First-principles data

NbWCo6 (No. 187), ε_biax = +2.4% in the (0001) plane, all other strains zero
functional: DFT (PBEsol)
near-Fermi-level density of states (DOS, window half-width ≈ 0.2 eV): 1.020 states/eV per atom
strain energy: 25.29 meV atom⁻¹
mean biaxial stress (tension positive): 14.35 GPa

CuFePt3Ni3 (No. 115)
functional: PET-OMat-S (machine-learned potential)
formation enthalpy: -0.16 eV/atom

Ba2SbI (No. 123), under biaxial strain of +0.8% in the (001) plane
functional: PET-OMAD-S (machine-learned potential)
volume per atom: 43.1 Å³/atom

A15 Mo3Ge
functional: MACE-MPA-0 (machine-learned potential)
volume per atom: 15.3 Å³/atom

VSeTe, 2D form, uniaxial ε = +3% along the shortest lattice translation
functional: DFT (PBEsol)
electron affinity χ: 5.17 eV

TiGe2O6 (No. 5)
functional: DFT (PBE)
calculated minimum direct energy gap: 4.313 eV

digallium pentatelluride (No. 87)
functional: PET-OMat-S (machine-learned potential)
volume per atom: 34.0 Å³/atom

aluminum orthoniobate (No. 119), lattice parameters set to TiNbO4 values
functional: DFT (PBE)
calculated minimum direct energy gap: 1.988 eV

BAl5N5P (P3m1)
functional: PET-OMAD-S (machine-learned potential)
volume per atom: 10.8 Å³/atom

OsPb (No. 198)
functional: DFT (PBEsol)
G_Hill: 31.52 GPa
Hill Young's modulus EH: 88.72 GPa
elastic stiffness c11: 207.9 GPa
elastic stiffness c12: 135.5 GPa
elastic stiffness c44: 28.74 GPa
Poisson's ratio νH in the Hill approximation: 0.407

LiZnBiS4 (No. 82), at p = 0.5 GPa
functional: DFT (PBE)
G_Hill: 11.48 GPa
Hill Young's modulus EH: 29.41 GPa
elastic stiffness c11: 29.64 GPa
elastic stiffness c12: 12.62 GPa
elastic stiffness c13: 22.08 GPa

Sr2AsNbTe6 (P-3m1)
functional: DFT (PBEsol)
near-Fermi-level density of states (DOS, window half-width ≈ 0.2 eV): 0.462 states/eV per atom

HfWSiPd (No. 47)
functional: PET-OMAD-S (machine-learned potential)
remark: without LO-TO splitting
highest optical phonon frequency at Γ: 299 1/cm

ordered ReS1.5Se0.5 (No. 156)
functional: DFT (LDA)
volume per atom: 16.9 Å³/atom

AgAu2Sn (F-43m)
functional: RPBE
remark: without LO-TO splitting
highest optical phonon frequency at Γ: 118 1/cm

K2TaNbS6 (Pmm2)
functional: DFT (PBEsol)
near-Fermi-level density of states (DOS, window half-width ≈ 0.2 eV): 0.135 states/eV per atom

ordered Ge0.75Si0.25 (No. 160), under biaxial strain of -1% in the (10-10) plane
functional: Tersoff (force field)
remark: without LO-TO splitting
highest optical phonon frequency at Γ: 438 1/cm

YLuAl2O6 (No. 164)
functional: DFT (r2SCAN)
calculated minimum direct energy gap: 4.784 eV

molybdenum mononitride (No. 194), under biaxial strain of +2% in the (0001) plane
functional: DFT (r2SCAN)
near-Fermi-level density of states (DOS, window half-width ≈ 0.2 eV): 0.403 states/eV per atom

ordered Si0.5Ge0.5O2 (No. 65)
functional: MACE-MPA-0 (machine-learned potential)
lowest zone-center optical phonon frequency (negative if imaginary): 192.3 1/cm

Li4NbO4 (No. 87), under uniaxial strain of +3% in the [100] direction, other dimensions fixed
functional: DFT (PBEsol)
⟨dNN⟩: 1.945 Å
minimum first-shell coordination distance d_min of Nb: 1.940 Å
longest Nb bond length in the first coordination shell: 1.942 Å

2H-carborundum (No. 186), initial structure: wurtzite
functional: DFT (PBEsol)
energy per atom referenced to form 1 in space group P63mc: 3.11 meV atom⁻¹

ZnO (F-43m)
functional: LDA+U
bulk modulus: 167 GPa
measured: ZnO (wurtzite, P63mc): bulk modulus 143 GPa

Hf2Mo3SiCN3 (No. 44)
functional: DFT (PBE)
remark: doubtful: it includes the strain energy of another functional's geometry
formation enthalpy: -0.55 eV/atom

ordered BaZr0.5Ti0.5O3 (No. 123), under uniaxial strain of +4.5% in the [001] direction, other dimensions fixed
functional: DFT (LDA)
remark: doubtful
harmonic mean of the directional hole effective masses: 1.435 mₑ

ordered InSe0.5S0.5 (No. 31)
functional: SevenNet-0 (machine-learned potential)
formation enthalpy: -0.49 eV/atom

Ga3P2As (No. 156), under biaxial strain of +1.6% in the (0001) plane
functional: GFN1-xTB (tight binding)
strain energy: 4.869 meV atom⁻¹
mean biaxial stress (tension positive): 2.076 GPa

Ta2WCN2 (No. 6), under biaxial strain of +1.2% in the (010) plane
functional: DFT (LDA)
near-Fermi-level density of states (DOS, window half-width ≈ 0.2 eV): 0.149 states/eV per atom

1T-SnSe2 (P-3m1)
functional: DFT (LDA)
calculated band-gap energy: 0.16 eV
measured: band gap 1.0 eV (n-type)

KScSn2O6 (No. 38)
functional: DFT (PBE)
a-axis length: 8.145 Å
lattice constant b: 5.711 Å
cell length c: 5.938 Å
mass density: 5.019 g/cc
⟨dNN⟩: 2.114 Å

B2 nickel monoaluminide (No. 221), under uniaxial strain of +1% in the [110] direction
functional: DFT (PBEsol)
volume per atom: 11.8 Å³/atom
measured: unstrained NiAl (Pm-3m): volume 11.96 Å³/atom (diffraction)

yttrium trichloride (No. 176), at p = 1 GPa
functional: rSCAN
remark: doubtful
harmonic mean of the directional hole effective masses: 2.064 mₑ